Simulation summary

- TiSnS₃Se [P3m1, no. 156]: PET-OMat-S+D3(BJ) (machine-learned potential) (remark: without LO-TO splitting) highest optical phonon frequency at Γ 367 cm⁻¹
- Sc₂Al₃In₃O₁₂ [R3, no. 146]: LAK harmonic mean of the directional hole effective masses 3.640 mₑ
- CdMgTe₂ [P3m1, no. 156]: PBE bulk elastic modulus 35 GPa
- Pb₂SiSe₄ [P2₁/c, no. 14], +2% uniaxial strain along [001]: r2SCAN strain energy per atom 0.704 meV atom⁻¹, stress along the uniaxial loading direction (positive for tension) 0.395 GPa
- Sr3HfPb2O9 [Cmmm]: SevenNet-0 (machine-learned potential) (remark: without LO-TO splitting) highest optical phonon frequency at Γ 738 cm⁻¹
- CuInAl [F4̄3m, no. 216]: PBE ρ_calc 6.022 g/cm^3, ⟨d_NN⟩ 2.639 Å, unit-cell parameter a 6.096 Å, average Cu-site bond length (8 nearest neighbors) 2.639 Å
- MnGe₂ [I4/mcm, no. 140]: revPBE magnetic moment per atom 0.5 μB per atom
- GeSi3O8 [Fmm2], at 6 GPa: r2SCAN longest Si bond length in the first coordination shell 1.597 Å, relative volume change -4.392 %
- Te₂V₂O₉ [Fdd2, no. 43], -1% biaxial strain in the (001) plane: PBE longest V bond length in the first coordination shell 2.084 Å, (001) out-of-plane strain 0.509 %
- Pd: r2SCAN bulk elastic modulus 185 GPa [observed: bulk modulus = 180.8 GPa (300 K)]
- In₂SeS [R3m, no. 160], at 6 GPa: LDA (remark: without LO-TO splitting) highest optical phonon frequency at Γ 298 cm⁻¹
- Se [Pmma], -1.2% biaxial strain in the (100) plane: r2SCAN+D4 (remark: doubtful) ⟨v_F⟩ 11.80 10⁵ m/s
- ZrSi₇C₈ [P3m1, no. 156]: MACE-MPA-0 (machine-learned potential) mean atomic volume 11 Å3/atom
- rock-salt BaSe [Fm-3m], at 1.5 GPa: GW (G₀W₀@LDA) computed smallest valence-to-conduction band gap at the same k-point 3.203 eV [observed: BaSe (NaCl type, Fm-3m) at ambient pressure: smallest direct gap = 3.66 eV (single crystal, 2 K, direct gap at X point)]
- VCoAg [Imm2, no. 44], -1.5% biaxial strain in the (001) plane: PBE (remark: doubtful) computed VBM–CBM gap 0.0 eV
- MgZnSi2O6 [C2/c], +2.25% shear strain between [100] and [010]: MACE-MPA-0+D3(BJ) (machine-learned potential) strain energy per atom 1.089 meV atom⁻¹, shear stress 1.399 GPa
- NaYF₄ [R3̄m, no. 166], at 5 GPa: PBE mean atomic volume 13 Å3/atom
- Hf₃Co₄Ni₂Si₆ [F222, no. 22]: SevenNet-0 (machine-learned potential) mean atomic volume 13 Å3/atom
- SrAl₂HfO₆ [P4/mmm, no. 123], at 1.5 GPa: PBEsol electron band mass 0.56 mₑ
- MoSSe [P3m1, no. 156], -0.75% biaxial strain in the (0001) plane: LDA harmonic mean of the directional hole effective masses 0.866 mₑ
- RbScNb₂O₆ [I4̄2m, no. 121]: PBE E_form -2.6 eV per atom
- SnGe₂SiO₈ [Imm2, no. 44], -1.5% biaxial strain in the (100) plane: PBEsol strain energy per atom 8.767 meV atom⁻¹, ⟨σ_∥⟩ (tension positive) -9.563 GPa
- SrCdF₄ [R3̄m, no. 166]: PBE electron band mass 0.54 mₑ
- HfWO5 [C2]: HSE06@PBE computed smallest valence-to-conduction band gap at the same k-point 4.302 eV
- BiInTe3, sheet: LDA (remark: doubtful) VBM depth below vacuum 5.3 eV
- monoclinic InSe [C2/m], +1.5% uniaxial strain along [010]: PBE computed smallest valence-to-conduction band gap at the same k-point 0.914 eV [observed: unstrained InSe (hexagonal layered): smallest direct gap = 1.4 eV]
- SbNi₂AlO₆ [R3, no. 146], +2% biaxial strain in the (0001) plane: LDA magnetic moment per atom 0.0 μB per atom
- Ga6PAs2Sb3 [Pm]: PET-MAD-S 1.6 (machine-learned potential) mean atomic volume 25 Å3/atom
- LiLaIn6 [P4/mmm], +1% uniaxial strain along [110]: RPBE computed VBM–CBM gap 0.0 eV
- MnTe2 [Pa-3]: PBE mean atomic volume 25 Å3/atom [observed: volume = 27.89 Å³/atom (diffraction)]
- KCaCO₃F [P6̄m2, no. 187], -2.4% biaxial strain in the (0001) plane: PBEsol lowest optical phonon frequency at Γ (imaginary shown as negative) 128.0 cm⁻¹, average electronic part of the relative permittivity 2.494, n_∞ (orientational average) 1.579, double refraction (n_e − n_o) -0.133
- MgGaSe₂I [P2/m, no. 10]: r2SCAN (remark: doubtful: it includes the strain energy of another functional's geometry) E_form -0.7 eV per atom